Computed values

Ti3Pt3Ge2C (space group I-4m2, tetragonal) | PBEsol | E_f -0.40 eV per atom
InGa2P3 (space group Cmc21), +2.4% biaxial strain in the (100) plane | GFN1-xTB (tight binding) | elastic strain energy 11.67 meV atom⁻¹ | mean in-plane stress σ∥ (positive = tensile) 3.268 GPa
GaAl5PAs5 (space group P3m1, trigonal), +2.4% biaxial strain in the (0001) plane | vdW-DF2 | calculated minimum vertical band gap 1.052 eV
Ca4N2ClI (space group R-3m) | PBEsol | bulk modulus B 60 GPa
MgHfN2 (space group I41/amd, tetragonal) | r2SCAN | volume per atom 11.2 Å3/atom
boron nitride (space group Fmm2, orthorhombic), +2.25% shear strain between [001] and [100] | B3LYP | calculated minimum vertical band gap 6.298 eV; vs experimental value: BN (hexagonal layered, P63/mmc): smallest direct gap 6.36 eV (film, 300 K, photocurrent excitation spectroscopy)
ScMoN3 (space group Ama2, orthorhombic) | PBEsol | volume per atom 12.8 Å3/atom
TaS2 (space group R-3m) | LDA | volume per atom 18.5 Å3/atom; vs experimental value: TaS2 (Fmm2): volume 35.06 Å³/atom (diffraction)
AuAl (space group Pm-3m, cubic) | PBEsol | N(E) within ~0.2 eV of EF 0.364 states/eV per atom | Fermi velocity averaged over the Fermi surface 10.33 10⁵ m/s
YHBrI (space group R3m, rhombohedral) | TASK | directionally averaged hole effective mass (harmonic mean) 1.081 mₑ
Zr3N (space group R-3c, rhombohedral) | HSE06 (remark: doubtful: it includes the strain energy of another functional's geometry) | E_f -1.00 eV per atom
Ga3AlBP5 (space group R3m, rhombohedral) | HSE06 | calculated minimum vertical band gap 1.546 eV
TaNb3Mo3Al (space group R3, rhombohedral) | r2SCAN | electron-phonon resistivity at 300 K 55.2 μΩ-cm
Ca4Te3O (space group Pm-3m, cubic) | r2SCAN | E_f -1.82 eV per atom
CsRbSbF5 (space group Amm2), -1.6% biaxial strain in the (100) plane | r2SCAN | elastic strain energy 1.007 meV atom⁻¹ | mean in-plane stress σ∥ (positive = tensile) -0.518 GPa
Ga2Al3P3As2 (space group R3m, rhombohedral), +1% biaxial strain in the (0001) plane | HSEsol | calculated minimum vertical band gap 2.036 eV